Calculated properties

## tetragonal Ba2LaAu in P4mm, Ga_Au center, 1/8 substitution
r²SCAN results
a: 3.990 Å
length of lattice vector c: 10.81 Å
mean distance between the dopant and its 12 nearest neighbours: 3.563 Å
ΔV_atom/V_atom: 0.429 %

## PuBi in Fm-3m
DFT-LDA results
remark: not the ground state
electronic density of states near the Fermi level (within about 0.4 eV): 3.914 states/eV per atom
spin polarisation near the Fermi level: 93.13 %
highest spin moment of any atom: 4.882 μB
measured: ordered moment 0.5 μB (for Pu)

## orthorhombic Y3ScO6 in Cmc21, F_i× center, 40-atom host supercell
DFT-LDA results
remark: doubtful
net μ_spin per cell: 0.000 μB
highest spin moment of any atom: 0.000 μB

## rhombohedral InVCGe in R3m
r2SCAN+rVV10 results
computed energy band gap: 0.00 eV

## Nb2Fe3Co in R-3m, Ru substituting for Fe, 1 in 12
vdW-DF2 results
remark: doubtful: it includes the strain energy of another functional's geometry
substitutional energy: -0.05 eV

## orthorhombic TiW2NbO8 in Cmm2, (1 0 0) face, 10.1 Å slab
HSE results
electronic density of states near the Fermi level (within about 0.2 eV): 0.282 states/eV per atom

## cubic Sr2TiTaO6 in Fm-3m, v_Ti× center, 40-atom host supercell
DFT-LDA results
electronic density of states near the Fermi level (within about 0.4 eV): 0.004 states/eV per atom

## cubic MgRuCoSi in F-43m, (1 1 0) face, 6.2 Å slab
BEEF-vdW results
electronic density of states near the Fermi level (within about 0.2 eV): 1.013 states/eV per atom

## Ga3Al3P5Sb in P3m1, Si substituting for Al (site 1 of 3), 1 in 9
HSE results
substitutional energy: 2.24 eV

## NiAs-type NbS, (11-20) face, 4.9 Å slab
r²SCAN results
E_surf: 1.13 J/m^2

## MgZn2S2Se in Imm2, (010) surface, 11.8 Å film
vdW-DF2 results
computed E_g^dir: 2.312 eV

## K2NiF4-type Ca2SiO4 in I4/mmm
GGA-PBEsol results
computed E_g^dir: 5.072 eV

## rhombohedral MoSiC2 in R3m, (11-20) face, 7.7 Å slab
GGA-PBEsol results
work function: 4.68 eV

## InNiO3 in R3c, Cd substituting for Ni, 1 in 8
r²SCAN results
remark: doubtful: it includes the strain energy of another functional's geometry
substitutional energy: 0.64 eV

## tetragonal BaAu2GeSn in P4/nmm, Ba_i× center, 30-atom host supercell
r²SCAN results
displacement d_max of the most displaced host atom: 2.626 Å

## tetragonal DyCoIn5 in P4/mmm, Sn_In center (12-fold site), 1/20 substitution
GGA-PBEsol results
electronic density of states near the Fermi level (within about 0.4 eV): 1.015 states/eV per atom
spin polarisation near the Fermi level: -60.20 %
highest spin moment of any atom: 4.637 μB